Computed values

When Al2O3 (space group #160) (-1.2% uniaxial strain along [0001]) is calculated with GLLB-SC, the hole effective mass mh* harmonically averaged over directions is 0.857 m₀.
We ran GGA-PBEsol on Fe5Pd (space group P-3m1) (remark: doubtful: it includes the strain energy of another functional's geometry) and found that its enthalpy of formation is 0.16 eV per atom.
We ran HSE06@PBE on Pb4SSe3 (space group Pm) (at 2 GPa) and found that its calculated smallest valence-to-conduction band gap at the same k-point is 1.103 eV.
When erniggliite (Tl2As2SnS6) is calculated with HSE06@PBE, the calculated band gap is 1.71 eV. As measured, it has a band gap of 1.68 eV (powder, diffuse reflectance).
We ran SevenNet-l3i5 (machine-learned potential) on Cd2ZnS3 (space group #119) and found that its elastic tensor component C44 is 24.56 GPa, its polycrystalline Poisson's ratio ν (Hill average) is 0.361, its polycrystalline longitudinal sound velocity is 4.315 km s⁻¹, its aggregate shear-wave velocity VS is 2.011 km s⁻¹ and its elastic-constant Debye temperature TD is 233.5 K.
We ran HSE06@PBE on Hf3S4Se2 (space group P-3m1) (+0.5% biaxial strain in the (0001) plane) and found that its calculated smallest valence-to-conduction band gap at the same k-point is 2.322 eV.
When Nd4Fe3B6 (space group R-3m) is calculated with GGA-PBE, the enthalpy of formation is -0.29 eV per atom.
We ran GGA-PBEsol on ordered W0.75Mo0.25O3 (space group #99) (at 4 GPa) (remark: doubtful) and found that its conduction-band effective mass is 0.22 m₀.
We ran MACE-MPA-0 (machine-learned potential) on Ta3AlC2 (space group #194) (+2.4% biaxial strain in the (0001) plane) and found that its mean atomic volume is 13.5 Å3/atom. Experiment gives unstrained Ta3AlC2 (P63/mmc) a volume of 13.18 Å³/atom (293 K, diffraction).
When Fe2Co4InSi (space group #166) is calculated with SevenNet-0 (machine-learned potential), the enthalpy of formation is -0.20 eV per atom.
We ran r²SCAN on GaAlAsSb (space group P3m1) (-1% uniaxial strain along [1-100]) and found that its mean atomic volume is 25.7 Å3/atom.
When a sheet of ordered Hf0.5Zr0.5S2 (+2% biaxial strain in its plane) is calculated with HSE06@PBE, the electron affinity χ is 4.67 eV.
When ordered PbHf0.5Ti0.5O3 (space group #38) is calculated with GGA-PBEsol, the mean atomic volume is 13.3 Å3/atom.
We ran r²SCAN on TaNbO5 (space group #11) (+3.38% shear strain between [100] and [010]) and found that its calculated smallest valence-to-conduction band gap at the same k-point is 3.121 eV.
When a sheet of MoTe2 is calculated with LDA (remark: doubtful), the DOS within ~0.2 eV of EF is 0.239 states/eV per atom.
We ran PBE+D3(BJ) on BiTaSe4 (space group #187) and found that its DOS within ~0.2 eV of EF is 0.745 states/eV per atom.